Computed values

Calculations on SrMg2Au2Pb2 [No. 166] with HSE yield a volume of 24.9 Å³/atom.

With r²SCAN, we obtain for Zr27O49 [P3m1] a volume of 11.6 Å³/atom.

Calculations on Hg4Zn4SeSTe6 [P1] with PET-OMat-S (machine-learned potential) yield a volume of 31.1 Å³/atom.

With r²SCAN, we obtain for Sn6AlGaN2 [No. 38] a volume of 20.5 Å³/atom.

Calculations on AuInSe2 [R-3m] with SevenNet-l3i5 (machine-learned potential) yield a volume of 22.9 Å³/atom.

Calculations on Mn2Co21B6 [No. 225] (biaxially strained by -0.75% in the (001) plane) with PET-OMat-S (machine-learned potential) yield a volume of 9.5 Å³/atom.

Calculations on In4P2BiSb [No. 25] (-1.5% axial strain in the [100] direction) with AM05 (remark: doubtful: the k-mesh, or the interpolation on it, may be too coarse) yield a volume of 30.5 Å³/atom.

With PET-OMat-S (machine-learned potential), we obtain for MoGa2 [P6222] a volume of 18.0 Å³/atom.

Calculations on C6H4Br2S [P21/c] (at 1 GPa) with HSE06+D3 yield a volume of 13.7 Å³/atom. Measurements on C6H4Br2S (P21/c) at ambient pressure find a volume of 14.62 Å³/atom (173 K, diffraction).

With MACE-MPA-0 (machine-learned potential), we obtain for ordered BaSi0.25Ge0.75 [No. 8] a volume of 33.2 Å³/atom.

With SOGGA11, we obtain for Ca5Bi2O2 [P4/mmm] (+1.2% biaxial strain in the (001) plane) a volume of 26.2 Å³/atom.

With optB88-vdW, we obtain for S [I4/mmm] (at 3 GPa) a volume of 20.6 Å³/atom. Experiment gives S (Fddd) at ambient pressure a volume of 25.32 Å³/atom (diffraction).

With HSE, we obtain for Hf5CrN6 [C2/m] (remark: not the ground state) a volume of 11.2 Å³/atom.

Calculations on SnGe2SSe5 [No. 8] (biaxially strained by +1.6% in the (001) plane) with rev-vdW-DF2 yield a volume of 24.0 Å³/atom.

With GGA-PBEsol, we obtain for ordered inverse spinel Zn2TiO4 (biaxially strained by -0.75% in the (001) plane) a volume of 10.7 Å³/atom. When unstrained Zn2TiO4 (P4322) is measured, the volume is 10.81 Å³/atom (diffraction).

Calculations on MoNi3 [Pmmn] with GGA-PBEsol yield a volume of 11.4 Å³/atom. Experimentally, it has a volume of 11.90 Å³/atom (diffraction).

Calculations on ordered Sn0.6Si0.4 [No. 166] (biaxially strained by +2% in the (0001) plane) with vdW-DF3-opt1 yield a volume of 29.7 Å³/atom.

With r²SCAN, we obtain for antifluorite Rb2O [Fm-3m] (at 0.5 GPa) a volume of 25.2 Å³/atom. Experimentally, Rb2O (Fm-3m) at ambient pressure has a volume of 25.52 Å³/atom (diffraction).

With GGA-PBEsol, we obtain for Cr3Al2C2 [No. 65] (remark: not the ground state) a volume of 10.7 Å³/atom.

Calculations on CsSn2Br5 [I4/mcm] with r²SCAN yield a volume of 35.9 Å³/atom. As measured, it has a volume of 34.36 Å³/atom (diffraction).

Calculations on V7Cr6 [No. 166] (biaxially strained by +1.5% in the (0001) plane) with MACE-MPA-0 (machine-learned potential) yield a volume of 13.0 Å³/atom.

Calculations on Ta2GaSe2 [No. 166] (biaxially strained by -0.75% in the (0001) plane) with rev-vdW-DF2 yield a volume of 19.4 Å³/atom.

With HISS, we obtain for ε-FeSi [P213] a volume of 10.3 Å³/atom.

With vdW-DF3-opt2, we obtain for Hf5Os4Co [P4/mmm] (+3% biaxial strain in the (001) plane) a volume of 17.4 Å³/atom.

Calculations on Sc2AlSi2 [No. 71] with HSE yield a volume of 17.4 Å³/atom.

With GGA-PBEsol, we obtain for Ti2ZrCo3 [No. 123] a volume of 13.5 Å³/atom.

Calculations on CaYAg2Ga4 [No. 38] with GGA-PBEsol yield a volume of 19.1 Å³/atom.

With r²SCAN, we obtain for ordered Nb3Mo0.25W0.75 [No. 139] (biaxially strained by -0.5% in the (001) plane) a volume of 17.2 Å³/atom.

Calculations on GaBiS2 [No. 15] with r²SCAN yield a volume of 22.7 Å³/atom.

With r²SCAN, we obtain for WGa12 [No. 204] (remark: doubtful) a volume of 17.7 Å³/atom.

With r²SCAN, we obtain for MgZn6S6Se [No. 160] (P = 0.5 GPa) a volume of 20.3 Å³/atom.

With GGA-PBEsol, we obtain for NaZnF3 [No. 161] a volume of 12.1 Å³/atom. When NaZnF3 (Pnma) is measured, the volume is 11.72 Å³/atom (293 K, diffraction).